First-principles data

zinc blende aluminum nitride / LDA / volume: 10 A^3/atom; vs experiment: AlN (P63mc): volume 10.43 Å³/atom (diffraction)
ordered CdS0.5Se0.5 [P-4m2], (001) plane strained biaxially by -1.6% / PBEsol / volume: 26 A^3/atom
2H-silicon carbide [P6_3mc] / Tersoff (force field) / volume: 10 A^3/atom; vs experiment: volume 10.34 Å³/atom (diffraction)
B2NAs [P-4m2], (100) plane strained biaxially by +1% / r2SCAN / volume: 10 A^3/atom
A15 V3Sn / PBEsol / volume: 15 A^3/atom; vs experiment: volume 15.39 Å³/atom (diffraction)
rhombohedral LAO [R-3c], under an applied pressure of 12 GPa / r2SCAN / volume: 10 A^3/atom; vs experiment: LaAlO3 (R-3c) at ambient pressure: volume 10.85 Å³/atom (diffraction)
Ni2TlS2 [I4/mmm] / PET-OMAD-S (machine-learned potential) / volume: 17 A^3/atom; vs experiment: volume 18.36 Å³/atom (diffraction)
ZnO [F-43m] / PET-OMAD-S+D3(BJ) (machine-learned potential) / volume: 12 A^3/atom; vs experiment: ZnO (P63mc): volume 11.90 Å³/atom (293 K, diffraction)
C15 HfZn2 [Fd-3m], +0.8% biaxial strain in the (001) plane / PBEsol / volume: 16 A^3/atom; vs experiment: unstrained HfZn2 (Fd-3m): volume 16.34 Å³/atom (diffraction)
zinc blende Sn0.5Ge0.5, (001) plane strained biaxially by -3% / r2SCAN / volume: 28 A^3/atom
antifluorite lithium oxide, (001) plane strained biaxially by -2% / PBEsol / volume: 8 A^3/atom; vs experiment: unstrained Li2O (Fm-3m): volume 8.23 Å³/atom (diffraction)
alpha-alane (AlH3), under an applied pressure of 6 GPa / PET-OMAD-S (machine-learned potential) / volume: 7 A^3/atom; vs experiment: AlH3 (Pnnm) at ambient pressure: volume 9.52 Å³/atom (293 K, diffraction)
antifluorite beryllium carbide, under an applied pressure of 10 GPa / PET-OMAD-S (machine-learned potential) / volume: 6 A^3/atom; vs experiment: Be2C (Fm-3m) at ambient pressure: volume 6.77 Å³/atom (diffraction)
baddeleyite (zirconium dioxide), under an applied pressure of 6 GPa / PET-OMAD-S (machine-learned potential) / volume: 11 A^3/atom; vs experiment: ZrO2 (P21/c) at ambient pressure: volume 11.70 Å³/atom (diffraction)
tetragonal barium peroxide, under an applied pressure of 2.5 GPa / PBEsol / volume: 16 A^3/atom; vs experiment: BaO2 (I4/mmm) at ambient pressure: volume 16.33 Å³/atom (diffraction)
CsCl-type SrCd / r2SCAN / volume: 33 A^3/atom; vs experiment: volume 32.07 Å³/atom (diffraction)
MgHg2Te3 [I-4m2] / PBE / volume: 36 A^3/atom
ordered In0.5Ga0.5N [R3m], +3.6% uniaxial deformation along [0001] / LDA / volume: 13 A^3/atom
ZnSiN2 [R-3m], +1.6% biaxial strain in the (0001) plane / PBEsol / volume: 9 A^3/atom
gamma-titanium aluminide, 1/1 SL / PBE / volume: 16 A^3/atom
silver iodide [F-43m] / PBE / volume: 37 A^3/atom; vs experiment: volume 34.31 Å³/atom (diffraction)
B2 ZrRu / PBE+SOC / volume: 17 A^3/atom; vs experiment: volume 17.16 Å³/atom (diffraction)
Sr2Si [Pnma] / LDA / volume: 31 A^3/atom; vs experiment: volume 33.35 Å³/atom (diffraction)
YGaN2 [P3m1] / PBEsol / volume: 15 A^3/atom